Computed values

Ca3ZnF8 [Cmmm], -1.2% biaxial strain in the (100) plane by MACE-MPA-0 (machine-learned potential) -> volume per atom 15.1 Å3/atom
MgO by PET-OMat-S (machine-learned potential) -> volume per atom 9.6 Å3/atom [experiment: volume = 9.44 Å³/atom (diffraction)]
W2NbCN2 [Pm] by PET-MAD-S 1.6 (machine-learned potential) -> volume per atom 11.2 Å3/atom
wurtzite GaP [P6₃mc] by AM05 -> volume per atom 20.5 Å3/atom [experiment: GaP (F-43m): volume = 20.24 Å³/atom (diffraction)]
CoNiSi₂ [Pmn2₁], under biaxial strain of -2% in the (100) plane by GFN1-xTB (tight binding) -> volume per atom 12.7 Å3/atom
In₂S₃Sb₂Se₃ [R3m], P = 1 GPa by optB88-vdW -> volume per atom 25.1 Å3/atom
La₂LuO₆Y [P3m1], +1% [112̄0] uniaxial strain by CHGNet 0.3.0 (machine-learned potential) -> volume per atom 14.9 Å3/atom
Ti2GaAl [P4/mmm], +0.75% biaxial strain in the (001) plane by MACE-MPA-0 (machine-learned potential) -> volume per atom 16.0 Å3/atom
HfTi5N6 [P-1], +1.2% biaxial strain in the (100) plane by DFT (PBE) (remark: doubtful: it relaxed to a cell whose proportions differ from the given one's by over 8%) -> volume per atom 10.2 Å3/atom
AlAsO₄ [I4̄], under biaxial strain of -1.6% in the (001) plane by MACE-MPA-0+D3(BJ) (machine-learned potential) -> volume per atom 16.3 Å3/atom [experiment: unstrained AlAsO4 (P3121): volume = 13.61 Å³/atom (173 K, diffraction)]
In₃Rh [P4₂/mnm] by SevenNet-0 (machine-learned potential) -> volume per atom 23.0 Å3/atom
PbSe₂Zn [I4/mcm] by r2SCAN meta-GGA -> volume per atom 23.6 Å3/atom
Ge₄S₅Zn [I4/mmm], P = 4 GPa by WC -> volume per atom 18.0 Å3/atom
CsCl-type LaZn by PBE+D3 -> volume per atom 25.5 Å3/atom [experiment: volume = 26.37 Å³/atom (diffraction)]
wurtzite AsIn [P6₃mc], under biaxial strain of +1% in the (112̄0) plane by PET-OMat-S (machine-learned potential) -> volume per atom 30.1 Å3/atom [experiment: unstrained AsIn (F-43m): volume = 27.79 Å³/atom (diffraction)]
Cs₂I₆Sn double perovskite, -1% [001] uniaxial strain by PET-OMAD-S (machine-learned potential) -> volume per atom 42.5 Å3/atom [experiment: unstrained Cs2I6Sn (Fm-3m): volume = 43.67 Å³/atom (293 K, diffraction)]